DFT results

Task: estimate the LDA result for TaRe (Cmmm) (-0.5% uniaxial strain along [010]).
Answer: electronic density of states near the Fermi level (within about 0.2 eV) 0.519 states/eV per atom, average Fermi velocity 7.160 10⁵ m/s, strain-induced change in total energy 0.440 meV atom⁻¹ and stress along the uniaxial loading direction (positive for tension) -1.825 GPa

Q: What does HSE06@PBE give for NaGe2N3 (Cmc21) (-1.5% uniaxial strain along [010])?
A: The calculated direct gap E_g,dir is 3.789 eV.

Task: estimate the GGA-PBE result for Li3SbO4 (P-43m).
Answer: calculated direct gap E_g,dir 3.550 eV

Task: estimate the PET-MAD-S 1.6+D3(BJ) (machine-learned potential) result for rhombohedral BaTiO3 (R3m).
Answer: volume per atom 13 Å^3/atom
In experiments on it, the volume is 12.83 Å³/atom (diffraction).

Task: estimate the rev-vdW-DF2 result for GeBi2Te4 (R-3m) (-1% biaxial strain in the (0001) plane).
Answer: calculated direct gap E_g,dir 0.570 eV
Experiment gives unstrained GeBi2Te4 (R-3m) a band gap of 0.2 eV.

Task: estimate the GGA-PBE result for In4Al2P3As3 (P3m1).
Answer: lowest Γ-point phonon frequency excluding acoustic modes (imaginary reported as negative) 33.44 cm-1

Q: What does r²SCAN give for ZrSn2GeO8 (Cmm2)?
A: The electron effective mass is 0.31 mₑ.

Q: What does rev-vdW-DF2 give for TiO2 (P3221) (+0.8% biaxial strain in the (0001) plane) (remark: without LO-TO splitting)?
A: The highest optical phonon frequency at Γ is 947 cm-1.
Measurements on unstrained TiO2 (rutile, P42/mnm) find a highest zone-centre phonon of 826 cm⁻¹ (Raman-active B2g mode).

Task: estimate the GGA-PBEsol result for moissanite-6H (SiC) (started as P63mc (form 1)).
Answer: total energy with respect to the P3m1 structure -0.24 meV atom⁻¹

Q: What does rev-vdW-DF2 give for InBNSb (Cm)?
A: The electronic density of states near the Fermi level (within about 0.2 eV) is 0.349 states/eV per atom and the average Fermi velocity is 6.530 10⁵ m/s.

Task: estimate the MS2 result for HfSi (Cmmm) (started as Amm2).
Answer: electronic density of states near the Fermi level (within about 0.4 eV) 0.492 states/eV per atom

Task: estimate the MACE-MPA-0 (machine-learned potential) result for PbZrO2Se (P4/mmm).
Answer: bulk modulus B_0 101 GPa